BaMg2S3 (#164) was studied in r2SCAN meta-GGA, where its cell volume per atom equals 22 A^3/atom.

Within r2SCAN meta-GGA, HgZnSe2 (#115) (under 3 GPa pressure) is found to have a cell volume per atom of 25 A^3/atom.

Within DFT-LDA, zinc-blende cadmium telluride (#216) is found to have a cell volume per atom of 33 A^3/atom. In the lab, CdTe (F-43m) shows a volume of 34.01 Å³/atom (diffraction).

Within r2SCAN meta-GGA, RbYTe2 (P63/mmc) is found to have a cell volume per atom of 38 A^3/atom.

Within DFT (PBEsol), Sc2ZrAlN (P4/mmm) is found to have a cell volume per atom of 17 A^3/atom.

Within vdW-DF2, InBAl2Sb4 (#82) is found to have a cell volume per atom of 30 A^3/atom.

ZrMoN (#129) (uniaxially strained by +0.5% along [110]) was studied in r2SCAN meta-GGA, where its cell volume per atom equals 13 A^3/atom.

Within r2SCAN meta-GGA, Mg4PtCuGe2 (P-6m2) is found to have a cell volume per atom of 18 A^3/atom.

TaAl2W3 (#123) was studied in OFR2, where its cell volume per atom equals 16 A^3/atom.

Within HISS, Rb4ZnP2 (R-3m) is found to have a cell volume per atom of 39 A^3/atom.

In3AlAs2P2 (#42) was studied in PET-OMAD-S (machine-learned potential), where its cell volume per atom equals 25 A^3/atom.

Within r2SCAN meta-GGA, MoNi2Cu (P4/mmm) is found to have a cell volume per atom of 12 A^3/atom.